* Bi<sub>2</sub>O<sub>2</sub>Se (#139), sheared by +0.75% between the [001] and [100] axes: LDA electron effective mass 0.17 m_e [experiment: unstrained Bi2O2Se (tetragonal anti-ThCr2Si2 type, I4/mmm): electron mass 0.17 m_e (single crystal, in the basal plane, Shubnikov-de Haas)]
* AlGa<sub>6</sub>As<sub>7</sub> (#160): PBEsol electron effective mass 0.03 m_e
* IrSbP (#14): r²SCAN electron effective mass 1.42 m_e
* ordered Ga<sub>2</sub>CS<sub>0.5</sub>Se<sub>0.5</sub> (#82): r²SCAN electron effective mass 0.30 m_e
* Cu2InGaS4 (I-42m), at 4.5 GPa: HSE06 electron effective mass 0.19 m_e
* NaNCO (#160): r²SCAN electron effective mass 0.63 m_e
* Cs2InBiI6 (R3): PBEsol electron effective mass 0.11 m_e
* SrBiFeSnO<sub>6</sub> (#146): r²SCAN (remark: not the ground state; doubtful: two programs disagree under PBEsol) electron effective mass 1.97 m_e
* ZrS<sub>3</sub> (#63), P = 3 GPa: TPSS electron effective mass 0.74 m_e
* SrPtCl<sub>6</sub> (#166), at the lattice parameters of SrPtBr<sub>6</sub>: r²SCAN+D3(BJ) (remark: doubtful) electron effective mass 0.65 m_e
* rhombohedral BiAlO<sub>3</sub>, uniaxially strained by +1.2% along [11-20]: HSE06 electron effective mass 0.35 m_e
* PbGe<sub>3</sub>O<sub>8</sub> (#12), uniaxially strained by -0.8% along [010]: BLYP (remark: doubtful: the gap is so narrow that the bands may be inverted) electron effective mass 0.16 m_e
* POF (#4), uniaxially strained by +3.6% along [001]: GLLB-SC (remark: doubtful: the cell may not be fully relaxed) electron effective mass 1.76 m_e
* BaSrSbI (#160): r²SCAN electron effective mass 0.42 m_e
* chalcopyrite CuAlTe<sub>2</sub>, (001)-plane biaxial strain: +3%: r²SCAN electron effective mass 0.13 m_e
* ordered Hf<sub>0.75</sub>Zr<sub>0.25</sub>O<sub>2</sub> (#121), (001)-plane biaxial strain: -1%: LAK (remark: doubtful) electron effective mass 1.00 m_e